Simulation summary

Sn₂Sb₂Te₄Se (Cm) by LAK (remark: doubtful: it includes the strain energy of another functional's geometry) → formation energy -0.07 eV per atom
CsAlTe₂ (C2/c) by mBEEF → theoretical band gap 2.69 eV
Ba₂InO₃F (P4/nmm), (001) plane strained biaxially by +1% by r²SCAN → volume 17.5 Å³ per atom
rock-salt gallium telluride, under uniaxial strain of -1% in the [111] direction by HSE (remark: without LO-TO splitting) → highest zone-center phonon frequency 79 cm⁻¹ [measured: unstrained GaTe (monoclinic layered, C2/m): highest zone-centre phonon 280 cm⁻¹ (300 K, Raman spectroscopy)]
CGe₉Si₂ (P3m1) by r²SCAN → formation energy 0.25 eV per atom
InGa₂AlAs₄ (R3m) by MS2 → theoretical smallest direct gap 0.390 eV
rock-salt zinc telluride by TM → volume 22.3 Å³ per atom [measured: ZnTe (F-43m): volume 28.08 Å³/atom (diffraction)]
CuAg₂VTe₄ (P4̄2m) by r²SCAN (remark: doubtful) → mean electron effective mass 2.80 electron masses
KNa₂LaI₆ (R3) by DD-RSH-CAM → theoretical smallest direct gap 5.905 eV
TiPt₅ (Cmmm) by GGA-PBEsol (remark: without LO-TO splitting) → highest zone-center phonon frequency 235 cm⁻¹
B1 lead sulfide by HSE → theoretical band gap 0.86 eV [measured: band gap 0.42 eV (NaCl type)]
TiW₂Al₂ (P4/mbm) by MACE-MPA-0 (machine-learned potential) → shear modulus (Hill average) 118.5 GPa, Young's modulus (Hill average) 308.4 GPa, elastic constant C11 371.9 GPa, elastic constant C12 197.7 GPa, elastic constant C13 203.7 GPa, elastic constant C33 375.2 GPa